Calculations on zircon-type samarium orthoarsenate with r2SCAN yield a splitting of the top two valence bands of 0.00 eV.
Calculations on Ta2BS [P6_3/mmc, hexagonal] with r2SCAN yield a resistivity–mean free path product along the worst axis of 18.3 ×10⁻¹⁶ Ω m².
Calculations on SrMn2As2 [I4/mmm] with r2SCAN yield a maximum local spin magnetic moment μ_spin within a sphere of 3.88 μ_B. Experiment gives SrMn2As2 (trigonal CaAl2Si2-type, P-3m1) an ordered moment of 3.6 μB (for Mn, neutron diffraction).
With r2SCAN, we obtain for LiTlCaF6 [P4_2nm, tetragonal] an effective mass of electrons of 0.89 m_0.
Calculations on RhCuAuZn [Pmmm, orthorhombic] with r2SCAN yield a first-neighbor distance r(Cu–Au) of 2.62 Å and a first-neighbor distance r(Rh–Zn) of 2.62 Å.
With r2SCAN, we obtain for La2Ni5B4 [C2/m, monoclinic] a per-atom electron population of the occupied La(5d) states of 2.2, a centroid of the occupied La 5d PDOS (E_F = 0) of -2.98 eV, a per-atom electron population of the occupied La(4f) states of 0.2, a centroid of the occupied La 4f PDOS (E_F = 0) of -2.05 eV, a per-atom electron population of the occupied Ni(3d) states of 8.8 and a centroid of the occupied Ni 3d PDOS (E_F = 0) of -2.23 eV.
Calculations on Bi4MnSe7 [C2/m] with r2SCAN+rVV10 yield a dE_g/dP of -24.8 meV/GPa, a theoretical ∂E_g/∂(ln V) of 0.98 eV, a theoretical direct band gap deformation potential ∂E_g,dir/∂ln V of 0.72 eV, a fractional change in magnetic moment per fractional change in volume of 0.08 and a hydrostatic bulk modulus of 39.8 GPa.
With r2SCAN+rVV10, we obtain for C16H18Cl2O2Sn [P-1, triclinic] an EFG V_zz (Sn) of -40.5 ×10²¹ V/m² and a η_Q(Sn) of 0.27.
With r2SCAN+U, we obtain for NaBiCu2O4 [P4/nmm] a magnitude of the spin contribution to the copper magnetic moment in the presence of SOC of 0.61 μ_B.
Calculations on Ni2InSi [P63/mmc] with r2SCAN yield an E_form of -0.34 eV/atom.
Calculations on La2MgNi3Sn4 [P-4m2] with r2SCAN yield an E_form of -0.56 eV/atom.
With r2SCAN, we obtain for PrOs4As12 [Im-3] a bare intraband plasma frequency ħω_p of 2.05 eV, a lowest plasmon excitation energy of 19.21 eV, a solar absorptance α_s (opaque) of 56 %, a luminous transmittance of a 10 nm thick film of 27 % and an interband ε_2 averaged over 800–2500 nm of 5.8.